Computed values

* CsRbTeF6 (P3, no. 143), (0001) biaxial strain, ε = +0.5%: vdW-DF3-opt1 theoretical smallest direct gap 4.007 eV
* Mg2Hg2Se3Te (R3m), -2% biaxial strain in the (11-20) plane: HSE06 theoretical smallest direct gap 0.766 eV, energy relative to the unstrained cell 5.455 meV/atom, mean in-plane stress, positive in tension -1.474 GPa
* chalcopyrite copper gallium sulfide, (001) biaxial strain, ε = -1.5%: evGW0@PBEsol theoretical smallest direct gap 1.937 eV; vs experiment: unstrained CuGaS2 (chalcopyrite, I-42d): band gap 2.43 eV (direct)
* Li2SrCaSb2 (P-3m1, no. 164): GW (G0W0 from PBEsol) theoretical smallest direct gap 1.987 eV
* BaCaOS (P63mc, no. 186): HSE06 theoretical smallest direct gap 4.540 eV, shear modulus (Hill average) 20.07 GPa, Young's modulus (Hill average) 53.16 GPa, elastic constant C11 76.17 GPa, elastic constant C12 37.85 GPa, elastic constant C13 39.75 GPa
* MgHfIrAl (F-43m): BLYP theoretical smallest direct gap 1.330 eV
* InAl2P2Sb (Imm2, no. 44): HSE06 theoretical smallest direct gap 0.868 eV
* strontium peroxide (Cmcm, no. 63), -2% [100] uniaxial strain: HSE06 theoretical smallest direct gap 4.810 eV
* NaLi2Nb3O6 (Cm): r2SCAN theoretical smallest direct gap 1.889 eV
* PbMg4SeTe4 (I4/mmm), at 2 GPa: HSE06 theoretical smallest direct gap 1.419 eV
* bismuth selenide (P21/m, no. 11), (100) biaxial strain, ε = -3%: HSE06 theoretical smallest direct gap 1.580 eV, energy relative to the unstrained cell 10.46 meV/atom, mean in-plane stress, positive in tension -1.708 GPa; vs experiment: unstrained Bi2Se3 (R-3m): band gap 0.3 eV (298 K)
* GeSi2 (C2/m, no. 12): TPSSh theoretical smallest direct gap 1.623 eV
* In2PAs (P3m1, no. 156): HISS+SOC theoretical smallest direct gap 1.039 eV
* Mg3CdZn4Se8 (P3m1, no. 156), lattice parameters set to Mg3CdZn4S8 values: HSE06 theoretical smallest direct gap 2.522 eV
* SrCaSc4O8 (F-43m, no. 216), (110) biaxial strain, ε = +2.25%: r²SCANh theoretical smallest direct gap 5.310 eV
* orthorhombic lanthanum indate (Pnma, no. 62): AM05 theoretical smallest direct gap 2.906 eV
* orthorhombic perovskite lanthanum scandate, (001) biaxial strain, ε = -0.8%: GW (G0W0 from HSE06) theoretical smallest direct gap 6.792 eV; vs experiment: unstrained LaScO3 (Pnma): band gap 6.0 eV (onset of optical conductivity)
* Zn2Cd2SSe2Te (Amm2, no. 38): HSE06 theoretical smallest direct gap 1.326 eV
* In3GaSe2S2 (Cm), at 1.5 GPa: B1WC theoretical smallest direct gap 2.157 eV
* ThTlInF6 (P-6, no. 174), (0001) biaxial strain, ε = +1.5%: HSE06 theoretical smallest direct gap 3.480 eV, energy relative to the unstrained cell 2.142 meV/atom, mean in-plane stress, positive in tension 1.224 GPa
* Rb3K3Hg3Te2Se (Imm2, no. 44): M08-HX theoretical smallest direct gap 4.386 eV
* gittinsite (CaZrSi2O7): DD-RSH-CAM theoretical smallest direct gap 8.805 eV
* GeSiC (Imm2, no. 44), +1.5% [100] uniaxial strain: HSE06 theoretical smallest direct gap 0.464 eV, energy relative to the unstrained cell 2.728 meV/atom, uniaxial stress, positive in tension 4.101 GPa
* In3AlP3Sb (R3m, no. 160): HSE06 theoretical smallest direct gap 0.176 eV